K2Nb2MoO9 (Pm) was studied in DFT (r2SCAN), where its average volume per atom equals 13.1 Å3/atom.
Within DFT (r2SCAN), CsCdAlTe3 (cesium cadmium aluminum telluride) (P2221) is found to have an average volume per atom of 36.9 Å3/atom.
LaIr3Si2 (lanthanum iridium silicide) (P6/mmm) was studied in DFT (r2SCAN), where its average volume per atom equals 16.8 Å3/atom.
Within DFT (r2SCAN), Co4Ni5H (I4/mmm) is found to have an average volume per atom of 9.8 Å3/atom.
the Cs-Cr-Bi compound CsCr3Bi5 (Amm2) was studied in DFT (r2SCAN), where its average volume per atom equals 31.6 Å3/atom.
Within DFT (r2SCAN), Os2TiGe (Fm-3m) is found to have an average volume per atom of 14.1 Å3/atom.
Within r2SCAN+rVV10, RaCd2As2 (radium cadmium arsenide) (Pnma) is found to have an average volume per atom of 27.6 Å3/atom.
Within r2SCAN+U, YFe(BO3)2 (R32) is found to have an average volume per atom of 10.4 Å3/atom.
CaRuRhP2 (calcium ruthenium rhodium phosphide) (P4/nmm) was studied in DFT (r2SCAN), where its average volume per atom equals 15.9 Å3/atom.
As measured, MnO(OH) (Pnma) has a volume of 8.72 Å³/atom (diffraction). Within r2SCAN+U, MnO(OH) (Pc) is found to have an average volume per atom of 8.4 Å3/atom.
When Mn2B (I4/mcm) is measured, the volume is 9.29 Å³/atom (diffraction). dimanganese boride (P4/mmm) was studied in DFT (r2SCAN), where its average volume per atom equals 11.9 Å3/atom.
Within DFT (r2SCAN), Fe3B2 (iron boride) (Cmmm) is found to have an average volume per atom of 9.0 Å3/atom.
KPd3O6 (potassium palladium oxide) (C2/m) was studied in HSE06+D3, where its average volume per atom equals 14.9 Å3/atom.
Ba2MnO2(BO3) (Ima2) was studied in r2SCAN+U+rVV10, where its average volume per atom equals 13.4 Å3/atom.
Within r2SCAN+rVV10, K2Cu4Te3 (potassium copper telluride) (P-62m) is found to have an average volume per atom of 28.7 Å3/atom.
Within DFT (r2SCAN), EuGaBS4 (I222) is found to have an average volume per atom of 21.0 Å3/atom.
Within DFT (r2SCAN), WReB2 (tungsten rhenium boride) (Amm2) is found to have an average volume per atom of 10.2 Å3/atom.
PtGaI7 (platinum gallium iodide) (P-1) was studied in r2SCAN+D4, where its average volume per atom equals 38.8 Å3/atom.
Within r2SCAN+rVV10, Na2CuAlP2 (Ibam) is found to have an average volume per atom of 17.7 Å3/atom.
Mn2CrHf2N5 (manganese chromium hafnium nitride) (P1) was studied in r2SCAN+rVV10, where its average volume per atom equals 10.8 Å3/atom.
As measured, Li2SrCrN3 (Pbca) has a volume of 12.65 Å³/atom (diffraction). Within DFT (r2SCAN), Li2SrCrN3 (lithium strontium chromium nitride) (Pbca) is found to have an average volume per atom of 12.4 Å3/atom.
Within r2SCAN+rVV10, Fr3SnBr5 (francium tin bromide) (Pnma) is found to have an average volume per atom of 43.4 Å3/atom.
Within DFT (r2SCAN), NaMn3O4 (Pc) is found to have an average volume per atom of 13.0 Å3/atom.
RbScCl3 (rubidium scandium chloride) (P63/mmc) was studied in HSEsol, where its average volume per atom equals 26.8 Å3/atom.